Simulation summary

GGA-PBE run on Tl2Se [P63/mmc], P = 0.5 GPa (remark: without LO-TO splitting) finished: maximum zone-center phonon frequency (no LO-TO splitting) = 90 cm-1
GGA-PBEsol run on Ba2VSbO6 [P4/mmm] finished: second-order elastic constant C13 = 91.33 GPa, second-order elastic constant C33 = 271.6 GPa, second-order elastic constant C44 = 99.88 GPa, maximum local spin moment = 1.301 Bohr magnetons
GGA-PBEsol run on ordered Sn0.5Si0.5O2 [F-43m], P = 1.5 GPa finished: CBM effective mass = 0.49 m_e
GGA-PBEsol run on ZnSiN2 [R3m] finished: frequency of the lowest Γ-point optical mode (negative values denote imaginary frequencies) = 160.3 cm-1
GGA-PBEsol run on SnGeSi4 [Imm2] finished: atomic volume = 22.6 Å³/atom
GGA-PBE run on L12 Ni3Ge [Pm-3m], with the lattice vectors of Ni3Mn finished: average band velocity magnitude at EF = 1.665 10⁵ m/s, maximum local spin moment = 0.000 Bohr magnetons
HSE06@PBE run on Bi2O2S [R3m] finished: calculated smallest valence-to-conduction band gap at the same k-point = 2.005 eV
GGA-PBEsol run on Si2GeN4 [P1], -0.5% uniaxial strain along [010] finished: static dielectric constant = 8.7
GGA-PBEsol run on NaInO2 [R-3m], under biaxial strain of +1.6% in the (0001) plane finished: calculated electronic band gap = 1.93 eV; vs experiment: NaInO2 (R-3m): optical gap 3.85 eV (from a Tauc plot, at an unstated temperature, by diffuse reflectance, on a powder)
GGA-PBE run on B2 W0.5Mo0.5, under biaxial strain of +1.5% in the (001) plane finished: volumetric mass density = 14.31 g/cm^3, average distance from each atom to its closest neighbor = 2.763 Å, shortest W–neighbor distance in the first coordination shell = 2.763 Å, distance from W to its farthest first-shell neighbor = 2.763 Å, ε⊥ (normal to the (001) plane) = -1.012 %
HSE06@PBE run on SnWO5 [Pm], under biaxial strain of +0.75% in the (001) plane finished: calculated electronic band gap = 2.08 eV
GGA-PBE run on Ga8P3As2Sb3 [Pm] finished: lattice constant a = 7.139 Å, lattice parameter b = 8.250 Å, lattice constant c = 7.145 Å, volumetric mass density = 4.876 g/cm^3, average distance from each atom to its closest neighbor = 2.468 Å, angle between the a and c axes of the conventional cell = 109.4 deg